DFT results

Calculations on TiHfCSi in R3m (+1.5% isotropic strain within the (0001) plane) with DFT-r2SCAN yield an atomic volume of 14.5 A^3/atom.
With PBE+D3(BJ), we obtain for zinc germanium nitride in P-6m2 an atomic volume of 12.9 A^3/atom. In experiments on ZnGeN2 (Pna21), the volume is 11.40 Å³/atom (diffraction).
Calculations on K3Sb2Cl9 in P321 (+1.5% isotropic strain within the (0001) plane) with MACE-MPA-0 (machine-learned potential) yield an atomic volume of 35.0 A^3/atom.
With DFT-r2SCAN, we obtain for ZrNbN2 in P4/mmm (-3% uniaxial strain along [110]) an atomic volume of 11.2 A^3/atom.
With PET-OMat-S (machine-learned potential), we obtain for V5C2N3 in R-3m an atomic volume of 8.9 A^3/atom.
Calculations on lanthanum arsenate in I41/amd (at 12 GPa) with PET-OMat-S+D3(BJ) (machine-learned potential) yield an atomic volume of 13.8 A^3/atom.
Calculations on MoTiN2 in C2/m (+0.8% isotropic strain within the (100) plane) with PET-MAD-S 1.6 (machine-learned potential) yield an atomic volume of 10.0 A^3/atom.
Calculations on bismuth monotelluride in R-3m with vdW-DF-cx yield an atomic volume of 33.0 A^3/atom. In the lab, BiTe (P-3m1) shows a volume of 33.94 Å³/atom (diffraction).
With PET-OMAD-S (machine-learned potential), we obtain for Ga3NO3 in P63/m (+0.5% biaxial strain in the (0001) plane) an atomic volume of 13.2 A^3/atom.
With MACE-MPA-0+D3(BJ) (machine-learned potential), we obtain for Sn3TiSe8 in P-3m1 (under uniaxial strain of -2% in the [1-100] direction) an atomic volume of 24.5 A^3/atom.
Calculations on SnSi3 in P-3m1 with DFT-PBE yield an atomic volume of 24.0 A^3/atom.
Calculations on HgCdTe2 in P3m1 with DFT (LDA) yield an atomic volume of 33.8 A^3/atom.
Calculations on InTaO4 in P-4m2 with SevenNet-0 (machine-learned potential) yield an atomic volume of 11.5 A^3/atom. As measured, InTaO4 (P2/c) has a volume of 11.98 Å³/atom (diffraction).
Calculations on SnSi3CGe3 in Cm (-1.5% isotropic strain within the (001) plane) with PET-MAD-S 1.6 (machine-learned potential) yield an atomic volume of 19.3 A^3/atom.
Calculations on NiPtCoFe in Pmmm (-1.6% isotropic strain within the (010) plane) with DFT-PBEsol yield an atomic volume of 11.7 A^3/atom.
Calculations on zincblende beryllium oxide (+1.6% isotropic strain within the (111) plane) with Tersoff (force field) yield an atomic volume of 7.6 A^3/atom. Experiment gives unstrained BeO (P63mc) a volume of 6.90 Å³/atom (diffraction).
With DFT-PBEsol, we obtain for CoNiGeSi in Pmm2 (+0.8% uniaxial strain along [001]) an atomic volume of 11.9 A^3/atom.
With DFT-PBEsol, we obtain for GeSiN2O in Cm (under uniaxial strain of -2.4% in the [001] direction) an atomic volume of 12.6 A^3/atom.
Calculations on wurtzite SiGe in P63mc with DFT-PBE yield an atomic volume of 22.1 A^3/atom.
With DFT (LDA), we obtain for CaIn2 in P63/mmc an atomic volume of 25.2 A^3/atom.
With DFT-r2SCAN, we obtain for VTaN2 in P-6m2 (at 12 GPa) an atomic volume of 9.5 A^3/atom.
Calculations on Ruddlesden-Popper strontium orthotitanate in I4/mmm with MACE-MPA-0 (machine-learned potential) yield an atomic volume of 14.0 A^3/atom. When it is measured, the volume is 13.58 Å³/atom (diffraction).
Calculations on SnZrPb2O6 in P4mm (ordered, space group P4mm, 67% unlike pairs) with DFT-PBE yield an atomic volume of 14.6 A^3/atom.
Calculations on δ-hafnium nitride (+2.25% isotropic strain within the (001) plane) with DFT-PBE yield an atomic volume of 12.2 A^3/atom. When unstrained HfN (Fm-3m) is measured, the volume is 11.53 Å³/atom (diffraction).